Computed values

Formula & Symmetry & System & Method & Remark & Highest optical phonon frequency at Γ [cm⁻¹] & expt. \\
\hline
ZnO & I4/m & - & DFT-PBEsol & without LO-TO splitting & 636 & ZnO (P63mc): highest zone-centre phonon = 551.7 cm⁻¹ (single crystal, 10 K, inelastic neutron scattering) \\
MgAg2SnSe4 & P-42m & -1.5% uniaxial strain along [001] & PET-MAD-S 1.6 (machine-learned potential) & without LO-TO splitting & 289 & - \\
Al5 Co1 Y1 & P4/mmm & +1% [100] uniaxial strain & MACE-MPA-0 (machine-learned potential) & without LO-TO splitting & 369 & - \\
N5 Nb4 & I4/m & - & DFT-PBEsol & without LO-TO splitting & 669 & - \\